crystal; symmetry; system; experiment; method; remark; result
ordered Ge0.5625Si0.4375; Pm; neutral germanium vacancy (site 8 of 9), supercell of 32 atoms; -; r2SCAN; -; computed gap between filled and empty levels 0.000 eV
Cd4Mg2S3Se3; P-3m1; silver replacing cadmium (next to 3 S and 3 Se), 25% Ag-doped; -; PBE+D3(BJ); doubtful; density of states within about 0.4 eV of the Fermi level 0.301 states/eV per atom
beta-ZrSi (001) surface; -; 13.1 Å thin film; -; PBE; -; density of states within about 0.2 eV of the Fermi level 0.347 states/eV per atom
W2S3O3; Fmmm; -; -; r2SCAN; -; formation energy -1.1 eV per atom
WGeSi; P4/nmm; -; -; PET-MAD-S 1.6 (machine-learned potential); -; bulk modulus 187 GPa
InAlGa2O6; Cm; -; -; PBE0@PBE; -; computed band gap 4.7 eV
CrPb2O5; C2/m; neutral lead self-interstitial, supercell of 32 atoms; CrPb2O5 (C2/m): band gap = 2.4 eV (film, spectral photoconductivity); PBE; -; "computed widest gap near the Fermi level 1.480 eV; computed gap between filled and empty levels 0.000 eV"
Si2CGe; R3m; -; -; revPBE+D3(BJ); -; density of states within about 0.2 eV of the Fermi level 0.076 states/eV per atom